With PBE+D3(BJ), we obtain for BiVSe<sub>4</sub> (#8) a net magnetization of 0.04 μ_B/atom.
Calculations on ZnMnTe<sub>2</sub> (#47) (+0.75% equibiaxial strain in (010)) with DFT-LDA yield a net magnetization of 0.00 μ_B/atom.
With PBE+U, we obtain for Rb2MgFe3F12 (C2/m) a net magnetization of 0.22 μ_B/atom.
Calculations on cubic perovskite BaRuO3 (Pm-3m) (at 4 GPa) with HSE06 hybrid DFT (remark: doubtful) yield a net magnetization of 0.40 μ_B/atom. When BaRuO3 (3C cubic perovskite, Pm-3m) at ambient pressure is measured, the saturation moment per atom is 0.16 μB.
Calculations on SrMnO3 (P63/mmc) (on the lattice of BaMnO3) with DFT (PBE) yield a net magnetization of 0.60 μ_B/atom.
Calculations on MnTlOF<sub>3</sub> (#4) with r2SCAN meta-GGA yield a net magnetization of 0.00 μ_B/atom.
With DFT (PBEsol), we obtain for MnPtCoNi5 (Pmmm) a net magnetization of 0.97 μ_B/atom.
Calculations on CoPtCu<sub>2</sub> (#47) (constrained to the CoPtNi<sub>2</sub> lattice) with WC yield a net magnetization of 0.49 μ_B/atom.
Calculations on Li<sub>4</sub>Ti<sub>5</sub>Fe<sub>3</sub>O<sub>16</sub> (#8) with PBE+U yield a net magnetization of 0.14 μ_B/atom.
With DFT (PBE), we obtain for chromium orthovanadate (CrVO<sub>4</sub>) (#65) (input structure in space group P2/m) a net magnetization of 0.50 μ_B/atom.
With SCAN, we obtain for FeNiB (Fmmm) (+3% uniaxial strain along [001]) a net magnetization of 0.82 μ_B/atom.
With r2SCAN meta-GGA, we obtain for PdRuCo<sub>8</sub> (#10) (-1% equibiaxial strain in (010)) a net magnetization of 1.58 μ_B/atom.
With DFT (PBE), we obtain for Fe<sub>5</sub>Co<sub>3</sub>PtNi (#38) (-2% equibiaxial strain in (001)) a net magnetization of 1.86 μ_B/atom.
With PW91+U, we obtain for Ag2CoSnO4 (C2/m) (spins alternating (001) planes) a net magnetization of 0.00 μ_B/atom.
Calculations on Mn3Pd (Pm-3m) with DFT (PBEsol) (remark: not the ground state) yield a net magnetization of 0.42 μ_B/atom.
With PBE+U, we obtain for Na5NiF8 (C2/m) a net magnetization of 0.21 μ_B/atom.
With r2SCAN meta-GGA, we obtain for Sr<sub>4</sub>Ni<sub>2</sub>O<sub>7</sub> (#64) a net magnetization of 0.15 μ_B/atom.
Calculations on CrBr2 (C2/m) (at 3 GPa) with LDA (VWN) (remark: not the ground state) yield a net magnetization of 1.33 μ_B/atom.
Calculations on TlInV2O8 (P-1) with PBE+U yield a net magnetization of 0.00 μ_B/atom.
Calculations on CoZnV4O8 (I-4, #82) with PBE+U yield a net magnetization of 0.36 μ_B/atom.
With MS2, we obtain for MgMnSeTe (#25) a net magnetization of 0.00 μ_B/atom.
With r2SCAN meta-GGA, we obtain for Pt<sub>3</sub>Fe (#221) (constrained to the Ni<sub>3</sub>Fe lattice) a net magnetization of 0.98 μ_B/atom. Experiment gives unstrained Fe0.25Pt0.75 (alloy, Fm-3m) a saturation moment per atom of 0.94 μB (4.2 K, magnetization).
Calculations on Fe (Im-3m) with DFT-LDA yield a net magnetization of 1.93 μ_B/atom. Measurements on Fe (Im-3m) find a saturation moment per atom of 2.2 μB (bcc, 0 K).
Calculations on VSnTe<sub>4</sub> (#164) with PBE+D3(BJ) yield a net magnetization of 0.23 μ_B/atom.